Calculated properties

SrTiO3 in P4mm by PBEsol => electron effective mass m* 0.55 mₑ; vs lab value: SrTiO3 (Pm-3m): electron mass 1.5 mₑ (a cyclotron mass, at a low temperature, by quantum oscillations, on electron-doped single crystals)
In3GaTeSe3 in Pm, #6, -2.25% biaxial strain in the (001) plane by PBEsol+D3 => electron effective mass m* 0.11 mₑ
TiGeSiO6 in P2, #3, -3.6% uniaxial strain along [001], other dimensions held by mBJ (remark: doubtful) => electron effective mass m* 6.47 mₑ
rutile-type zinc difluoride, +3% uniaxial strain along [001], other dimensions held by PBE => electron effective mass m* 0.43 mₑ
Ba3SrNb2O9 in P-3m1, #164, +3% biaxial strain in the (0001) plane, other dimensions held by LDA => electron effective mass m* 0.80 mₑ
ordered Hf0.75Zr0.25O2 in P1, #1, +1.5% biaxial strain in the (001) plane by PBE (remark: doubtful) => electron effective mass m* 2.18 mₑ
Ge4SSeTe2, two-dimensional crystal, +1% biaxial strain in its plane by PBE => electron effective mass m* 0.20 mₑ
HfZrTi2O8 in C2/m, #12, -1% biaxial strain in the (100) plane by PBEsol (remark: doubtful) => electron effective mass m* 0.89 mₑ
beta-chromic phosphate in Cmcm, #63, +3% biaxial strain in the (001) plane by PBEsol (remark: not the ground state) => electron effective mass m* 1.13 mₑ
Sc2InN3 in P-3m1, at 3 GPa by revPBE => electron effective mass m* 0.51 mₑ
Sc2InAlO6 in P-6m2, #187, on the lattice of Sc2YAlO6 by r2SCAN => electron effective mass m* 0.56 mₑ
HfGe2TiO8 in Pmm2, #25, +1% uniaxial strain along [010] by optB88-vdW => electron effective mass m* 0.39 mₑ
ScCu2GaO4 in P-3m1, #164, +1.5% biaxial strain in the (0001) plane by PBEsol+U => electron effective mass m* 0.42 mₑ
Ge7Si3 in R3m by PBE (remark: doubtful) => electron effective mass m* 0.14 mₑ
TiSiC2 in P3m1, #156 by RPBE (remark: doubtful) => electron effective mass m* 0.26 mₑ
AlB3N4 in Pm, #6, +2% uniaxial strain along [100] by rev-vdW-DF2 (remark: doubtful) => electron effective mass m* 0.77 mₑ